Task: estimate the PET-OMAD-S (machine-learned potential) result for rhombohedral LaGaO3 (R-3c) (-3% uniaxial strain along [0001]).
Answer: volume 11.8 Å³ per atom
When unstrained LaGaO3 (R-3c) is measured, the volume is 11.91 Å³/atom (diffraction).

Q: What does r2SCAN meta-GGA give for ordered Mg0.5Cd0.25Zn0.25O (#160) (uniaxially strained by +3% along [0001])?
A: The volume is 10.5 Å³ per atom.

Task: estimate the r2SCAN meta-GGA result for ordered Ta0.25Nb0.75PO (#8).
Answer: volume 19.1 Å³ per atom

Task: estimate the PBE0 result for Li2MgCl2Br2 (Cmmm).
Answer: volume 21.5 Å³ per atom

Q: What does HSE06 hybrid DFT give for Ti2Cr (Cmcm) (at 2 GPa)?
A: The volume is 14.9 Å³ per atom.

Task: estimate the GGA-PBEsol result for AuBaSi (#187).
Answer: volume 26.3 Å³ per atom

Q: What does r2SCAN+D3(BJ) give for BiScSe2Cl2 (#8)?
A: The volume is 27.8 Å³ per atom.

Q: What does HSE06 hybrid DFT give for AlZnBO4 (#82) (12 GPa)?
A: The volume is 9.5 Å³ per atom.

Task: estimate the GGA-PBEsol result for Pt2Si (diplatinum silicide) (#139) (-2.4% equibiaxial strain in (100)).
Answer: volume 15.0 Å³ per atom
In the lab, unstrained Pt2Si (I4/mmm) shows a volume of 15.49 Å³/atom (diffraction).

Task: estimate the HSE03 result for ScNi4Pb (Cmmm).
Answer: volume 14.8 Å³ per atom

Q: What does PET-OMAD-S (machine-learned potential) give for Ag2SiSe3 (Cmc21)?
A: The volume is 23.9 Å³ per atom.

Q: What does PET-OMat-S (machine-learned potential) give for ZnRu2La2 (#71)?
A: The volume is 21.7 Å³ per atom.

Q: What does HSE06+D3 give for YLiBr4 (#12)?
A: The volume is 30.4 Å³ per atom.

Q: What does HSE06 hybrid DFT give for ZnBeSeTe (#160)?
A: The volume is 22.7 Å³ per atom.

Task: estimate the r2SCAN meta-GGA result for PdRuTi4 (#123) (-3% equibiaxial strain in (001)).
Answer: volume 15.2 Å³ per atom

Task: estimate the rev-vdW-DF2 result for ordered GaSe0.5S0.5 (#160) (-1% equibiaxial strain in (0001)).
Answer: volume 22.9 Å³ per atom